Computed values

compound; symmetry; case; measured; method; remark; result
Al₂CO; No. 187; -; Al2CO (wurtzite, P63mc): density = 3.09 g/cm³ (X-ray density); DFT (r2SCAN); -; "density 3.263 g/cm³; mean distance to the nearest neighbour 1.990 Å; lattice constant a 3.447 Å; lattice constant c 4.055 Å; mean distance from the Al site to its 4 nearest neighbours 1.999 Å"
Sr₃Ti₂ZrO₉; No. 123; -; -; rigid-ion Morse (force field); -; volume 13 Å³ per atom
CdRh₂O₄; No. 227; fixed ZnRh₂O₄ cell; -; DFT (r2SCAN); -; mean electron mass 0.53 electron masses
stannite-type Cu₂FeSnSe₄; -; uniaxial strain ε = -1% along [110]; unstrained Cu2FeSnSe4 (tetragonal, I-42m): a = 5.705 Å, density = 5.6 g/cm³; DFT (PBEsol); -; "lattice constant a 5.645 Å; lattice constant c 11.16 Å; density 5.769 g/cm³; mean distance to the nearest neighbour 2.400 Å; shortest distance from Sn to its first shell of neighbours 2.632 Å; longest distance from Sn to its first shell of neighbours 2.639 Å"
ordered Sn₀.₂₅Si₀.₇₅C; No. 160; -; -; GFN1-xTB (tight binding); -; density of states within about 0.2 eV of the Fermi level 0.190 states/eV per atom
Sc₅AlN₆; No. 10; uniaxial strain ε = -2% along [001]; -; MACE-MPA-0 (machine-learned potential); -; volume 11 Å³ per atom
MgZnO2; P-4m2; -; Mg0.5Zn0.5O (alloy): band gap = 4.5 eV (film, metastable solid solution); DFT (PBE); -; theoretical band gap 2.0 eV
α-BiB₃O₆; No. 5; (100) biaxial strain, ε∥ = +2.25%, ε⊥ = 0; -; PET-MAD-S 1.6 (machine-learned potential); doubtful: it relaxed to a cell whose proportions differ from the given one's by over 8%; lowest optical phonon at the zone centre (negative if imaginary) 122.1 cm⁻¹
ZnTe; R3m; -; ZnTe (F-43m): volume = 28.08 Å³/atom (diffraction); Stillinger-Weber (force field); -; volume 28 Å³ per atom
Al₃As₂Sb; No. 156; -; -; DFT (r2SCAN); -; theoretical smallest direct gap 1.174 eV
ordered Cd₀.₈Hg₀.₂S₀.₄Te₀.₆; No. 8; -; -; MACE-MPA-0 (machine-learned potential); -; "shear modulus (Hill average) 13.93 GPa; Young's modulus (Hill average) 37.27 GPa"
NaHgAs₃O₆; No. 146; -; -; DFT (r2SCAN); -; theoretical smallest direct gap 2.296 eV
ordered K₀.₅Cs₀.₅Cl₀.₅I₀.₅; No. 123; under 0.5 GPa pressure; -; WC; doubtful; hole mass (harmonic mean over directions) 0.913 m_e
ordered AlP₀.₅As₀.₅; No. 160; -; -; DFT (r2SCAN); -; mean electron mass 0.32 electron masses
SiO2; P6422; -; SiO2 (P42/mnm): optical gap = 8.75 eV (single crystal, 290 K, optical absorption threshold); rev-vdW-DF2; -; theoretical smallest direct gap 5.529 eV
Ni₂PO₅; No. 141; -; -; PBE+U; -; theoretical gap between filled and empty bands at the mesh's k-points, which can be wider than the band gap (0 if under 0.1 eV) 0.00 eV
TiO₂-II; No. 60; -; TiO2 (anatase, I41/amd): electron mass = 1 m_e (single crystal); optB88-vdW; doubtful; mean electron mass 2.13 electron masses
BaSnN3; Pm-3m; at 6 GPa; -; DFT (PBE); -; lowest optical phonon at the zone centre (negative if imaginary) 122.2 cm⁻¹
LiNi; No. 221; -; -; DFT (r2SCAN); -; density of states within about 0.2 eV of the Fermi level 0.690 states/eV per atom
calcium-ferrite-type CaCo₂O₄; -; uniaxial strain ε = -0.5% along [100]; -; DFT (PBEsol); doubtful; hole mass (harmonic mean over directions) 7.546 m_e
MnNiAs₂; No. 164; (0001) biaxial strain, ε = -2.4%; -; DFT (PBE); not the ground state; "density of states within about 0.2 eV of the Fermi level 0.537 states/eV per atom; mean Fermi velocity 4.856 10⁵ m/s; spin polarisation near the Fermi level -24.13 %; largest spin moment on one atom 2.418 μB; mean in-plane stress, positive in tension -3.393 GPa"
ordered Ga₀.₅Al₀.₅As; No. 156; -; -; DFT (PBEsol); -; "elastic constant C33 150.2 GPa; elastic constant C44 32.34 GPa; Poisson's ratio (Hill average) 0.262; Vickers hardness (empirical estimate) 6.045 GPa; longitudinal speed of sound in a polycrystal 5.260 km/s; transverse speed of sound in a polycrystal 2.988 km/s"
BiAlPAs; P3m1; on the lattice of InAlPAs; -; DFT (PBEsol); -; theoretical band gap 0.0 eV
CsRbPtCl₃Br₃; No. 160; -; -; DFT (r2SCAN); -; "elastic constant C33 24.33 GPa; elastic constant C44 6.52 GPa"
InBGe; No. 194; -; -; optB88-vdW; doubtful: the k-mesh, or the interpolation on it, may be too coarse; density of states within about 0.2 eV of the Fermi level 0.280 states/eV per atom
Cu2S; P43212; -; -; DFT (LDA); -; mean electron mass 0.25 electron masses
SnO₂; No. 152; -; SnO2 (cassiterite, P42/mnm): density = 6.9 g/cm³ (average for mineral); DFT (LDA); -; "density 5.687 g/cm³; mean distance to the nearest neighbour 1.947 Å; lattice constant a 5.013 Å; lattice constant c 6.066 Å; mean distance from the Sn site to its 4 nearest neighbours 1.956 Å"
CoNiGeSi; No. 4; -; -; PET-OMat-S (machine-learned potential); -; volume 12 Å³ per atom
FeRhGe; No. 189; applied [112̄0]–[11̄00] shear of +6.75%; -; BLYP; -; "density of states within about 0.2 eV of the Fermi level 0.745 states/eV per atom; spin polarisation near the Fermi level -56.88 %; largest spin moment on one atom 2.667 μB"
Fe5Cu3; I4/mmm; -; -; MACE-MPA-0 (machine-learned potential); -; "elastic constant C44 102.6 GPa; Poisson's ratio (Hill average) 0.338; longitudinal speed of sound in a polycrystal 5.353 km/s; transverse speed of sound in a polycrystal 2.651 km/s; elastic Debye temperature 387.4 K"
InSc4Al2N7; I4mm; -; -; DFT (PBE); doubtful: the gap is so narrow that the bands may be inverted; mean electron mass 0.26 electron masses
CaCu5-type LaCu₅; -; -; -; DFT (PBEsol); -; volume 15 Å³ per atom